Crystal & Space group & System & Method & Remark & Calculated direct gap Eg,dir [eV] & measured \\
\hline
Pb6SSe3Te2 & Pm & -3% axial strain in the [001] direction & DFT (LDA) & doubtful: the gap is so narrow that the bands may be crossed or inverted & 0.117 & - \\
Cu2WS2Se2 & P2 & +4.5% axial strain in the [010] direction & GW (G₀W₀@PBE) & - & 2.335 & - \\
ScTlMo2O8 & P-3m1 & +2.4% uniaxial strain along [0001], other dimensions held & DFT (LDA) & - & 3.537 & - \\
BiPb2TaO6 & Pmm2 & - & HSEsol & - & 2.523 & - \\
YTaO4 & P-4m2 & lattice parameters set to ScTaO4 values & DFT-PBE & - & 2.856 & unstrained YTaO4 (C2/c): band gap = 5.0 eV (transmittance) \\
Janus SnSSe & P3m1 & - & B3PW91 & - & 2.276 & - \\
SiSe2 & I-42d & - & GW (G₀W₀@PBE) & - & 3.349 & - \\
Ga8P5As3 & Pm & +1.5% biaxial (100) strain at constant perpendicular cell length & HSE06@PBE & - & 1.487 & - \\
Pb3HfTi2O9 & Cmmm & P = 8 GPa & HSEsol & - & 3.233 & - \\
lonsdaleite Si & - & - & DFT-HSE06 & - & 1.795 & Si (Fd-3m): smallest direct gap = 3.5 eV (298 K, at zone centre) \\
BaZnSe2 & P3m1 & - & DFT-PBE & - & 0.994 & - \\
TaNbO5 & Cm & - & GW (G₀W₀@PBE) & - & 4.359 & - \\
theta-Al2O3 & - & - & HSE06@PBE & - & 6.621 & Al2O3 (α (sapphire), R-3c): band gap = 8.8 eV \\
Zn2SnGeO6 & R3 & - & PBE0@PBE & - & 4.183 & - \\
SiGe & Cm & under biaxial strain of +1% in the (001) plane & GFN1-xTB (tight binding) & - & 0.428 & - \\
PbSrZr2O6 & P4/mmm & - & HSE06@PBE & - & 4.459 & - \\
BAlN2 & P-4m2 & - & GW (G₀W₀@PBE) & - & 4.518 & - \\
RbSbF6 & R-3 & under biaxial strain of +1.2% in the (10-10) plane & GW (G₀W₀@PBEsol) & - & 9.491 & - \\
Sn2GeSi & P-4m2 & P = 6 GPa & PBE+D3 & - & 0.370 & - \\
Bi2P2SeTe2S3 & - & atomically thin sheet & PBE0@PBE & - & 2.207 & - \\
MgZn3Te4 & Cm & - & PBE+D3 & - & 1.221 & MgZn3Te4 (alloy, F-43m): band gap = 2.4 eV (UV-vis-NIR transmittance) \\
KGe3P3 & Pmc21 & under biaxial strain of +1.2% in the (001) plane & HSE03 & - & 1.614 & - \\
InScO3 & R3c & - & PBEsol0 & - & 5.062 & - \\
HAlO2 & - & atomically thin sheet, uniaxial strain of +2.4% in the sheet plane, transverse to the shortest primitive vector & r2SCAN+D4 & - & 5.149 & - \\
stishovite (SiO2) & P42/mnm & -3% uniaxial strain along [100] & PBE+D2 & - & 5.619 & unstrained SiO2 (P42/mnm): optical gap = 8.75 eV (single crystal, 290 K, optical absorption threshold) \\
CdI2-type MgBr2 & P-3m1 & under biaxial strain of +1% in the (0001) plane & GW (G₀W₀@PBE) & - & 6.259 & unstrained MgBr2 (P-3m1): band gap = 8.2 eV \\
CaCd2P2 & P-3m1 & under biaxial strain of +2% in the (0001) plane & HSE06@PBE & - & 1.411 & unstrained CaCd2P2 (P-3m1): band gap = 1.58 eV (powder, photoluminescence) \\
cubic CsPbCl3 & - & - & DFT-PBE & - & 1.954 & - \\
GeCO4 & F-43m & - & DFT-r2SCAN & doubtful: two programs disagree under PBEsol & 4.178 & - \\
MgZnS2 & P3m1 & - & HSE06@PBE & - & 3.468 & - \\
Bi2Te2Se & - & atomically thin sheet & DFT (LDA) & - & 1.101 & - \\
ScPO4 & I-4 & - & DFT-r2SCAN & - & 5.792 & - \\